First-principles data

GW (G₀W₀@PBE) predicts that GaTaO4 [Cmmm] (+3% uniaxial strain along [100]) has a calculated lowest direct band-gap energy E$_{dir}$ of 3.309 eV.
PBE0 gives ScZn3GaSe6 [R3m] a calculated lowest direct band-gap energy E$_{dir}$ of 0.891 eV.
AM05 gives BaPtSeO$_{6}$ [P312] a calculated lowest direct band-gap energy E$_{dir}$ of 2.097 eV.
HLE16 predicts that Lu$_{2}$CN$_{2}$O$_{2}$ [P6$_{3}$/mmc] (keeping the Y$_{2}$CN$_{2}$O$_{2}$ lattice) has a calculated lowest direct band-gap energy E$_{dir}$ of 5.635 eV.
PBEsol gives KLaHgBr$_{6}$ [P312] (under 1 GPa) a calculated lowest direct band-gap energy E$_{dir}$ of 2.253 eV.
revM06 gives Fr$_{2}$NbSeI$_{5}$ [I4mm] (keeping the Fr$_{2}$NbSeBr$_{5}$ lattice) a calculated lowest direct band-gap energy E$_{dir}$ of 2.983 eV.
PBEsol0 predicts that BeSe [P4$_{2}$/mnm] (-2% strain applied along the [001] axis) has a calculated lowest direct band-gap energy E$_{dir}$ of 5.000 eV, a strain-induced change in total energy of 3.504 meV atom⁻¹ and an applied uniaxial stress (σ > 0 for tension) of -3.053 GPa. When unstrained BeSe (zincblende, F-43m) is measured, the smallest direct gap is 5.5 eV (direct gap at zone centre).
HLE17 gives Ba$_{2}$MgTe$_{2}$F$_{2}$ [P$\bar{4}$m2] a calculated lowest direct band-gap energy E$_{dir}$ of 3.040 eV.
rVV10 predicts that ClF [P2$_{1}$/c] (under 6 GPa) has a calculated lowest direct band-gap energy E$_{dir}$ of 1.430 eV.
MN12-SX gives Sr2Ca2Bi2S [I4/mmm] (-3% uniaxial strain along [001]) a calculated lowest direct band-gap energy E$_{dir}$ of 1.642 eV.
HSEsol predicts that BaNiO3 [P63mc] has a calculated lowest direct band-gap energy E$_{dir}$ of 3.228 eV.
B3LYP predicts that CaH$_{4}$Se$_{2}$Br$_{2}$ [C2/m] has a calculated lowest direct band-gap energy E$_{dir}$ of 4.630 eV.
r²SCAN+rVV10 predicts that AlPS$_{4}$ [I$\bar{4}$] has a calculated lowest direct band-gap energy E$_{dir}$ of 3.005 eV.
HSE06 gives AgAlSe2 [P-4m2] (+1.5% biaxial strain in the (001) plane) a calculated lowest direct band-gap energy E$_{dir}$ of 1.762 eV. Experimentally, unstrained AgAlSe2 (I-42d) has a band gap of 2.7 eV (powder, diffuse reflectance).
HISS+SOC predicts that GeSbSe$_{3}$ [R$\bar{3}$] has a calculated lowest direct band-gap energy E$_{dir}$ of 0.401 eV.
WC predicts that YScIn$_{2}$N$_{4}$ [I$\bar{4}$m2] has a calculated lowest direct band-gap energy E$_{dir}$ of 1.226 eV.
HSE06 predicts that Cs2HfI6 [Fm-3m] has a calculated lowest direct band-gap energy E$_{dir}$ of 3.198 eV.
LDA (VWN) predicts that 3R-WS$_{2}$ has a calculated lowest direct band-gap energy E$_{dir}$ of 1.819 eV. As measured, it has a smallest direct gap of 2.06 eV (3R, 77 K, A exciton transition energy, exciton binding not added).
HSE06+D3(BJ) gives LiSO$_{3}$F [C2/m] (+1.5% equibiaxial strain in (001), other strain components zero) a calculated lowest direct band-gap energy E$_{dir}$ of 8.110 eV, a strain-induced change in total energy of 1.029 meV atom⁻¹ and an average in-plane normal stress (+ tensile, − compressive) of 0.846 GPa.
HSE06 predicts that BeZnGe$_{2}$As$_{4}$ [I$\bar{4}$] has a calculated lowest direct band-gap energy E$_{dir}$ of 1.566 eV.
HSE06 gives GaBP$_{2}$ [R3m] (+1% isotropic strain within the (10$\bar{1}$0) plane) a calculated lowest direct band-gap energy E$_{dir}$ of 2.009 eV.
CAM-B3LYP predicts that CdZn3Te4 [P-4m2] (+0.8% biaxial strain in the (001) plane) has a calculated lowest direct band-gap energy E$_{dir}$ of 4.333 eV.
r2SCAN gives CdAs2 [I4122] (-1.6% uniaxial strain along [001]) a calculated lowest direct band-gap energy E$_{dir}$ of 1.245 eV.
HSE06 predicts that LiAlI$_{4}$ [I$\bar{4}$] (-0.5% isotropic strain within the (100) plane) has a calculated lowest direct band-gap energy E$_{dir}$ of 4.957 eV, a strain-induced change in total energy of 0.058 meV atom⁻¹ and an average in-plane normal stress (+ tensile, − compressive) of -0.057 GPa.
DD-RSH-CAM predicts that CaHfO3 [R-3] has a calculated lowest direct band-gap energy E$_{dir}$ of 8.312 eV.
rVV10 predicts that AgNCO [P2$_{1}$/m] has a calculated lowest direct band-gap energy E$_{dir}$ of 2.946 eV.
PBE0 gives cubic spinel CdIn$_{2}$O$_{4}$ (+0.5% strain applied along the [001] axis) a calculated lowest direct band-gap energy E$_{dir}$ of 3.316 eV, a strain-induced change in total energy of 0.102 meV atom⁻¹ and an applied uniaxial stress (σ > 0 for tension) of 0.483 GPa.
LDA gives CdBe$_{3}$S$_{3}$Se [Pmm2] (-1.5% strain applied along the [100] axis) a calculated lowest direct band-gap energy E$_{dir}$ of 2.544 eV.
r2SCAN predicts that LiYS2 [R-3m] has a calculated lowest direct band-gap energy E$_{dir}$ of 3.399 eV.
evGW@r²SCAN gives ZnSiO3 [R3c] a calculated lowest direct band-gap energy E$_{dir}$ of 7.109 eV.
GLLB-SC predicts that BeZnSe$_{2}$ [R3m] has a calculated lowest direct band-gap energy E$_{dir}$ of 3.612 eV.
HSE06 predicts that Cu$_{2}$CdSnS$_{2}$Te$_{2}$ [Fmm2] (under 1 GPa) has a calculated lowest direct band-gap energy E$_{dir}$ of 0.587 eV.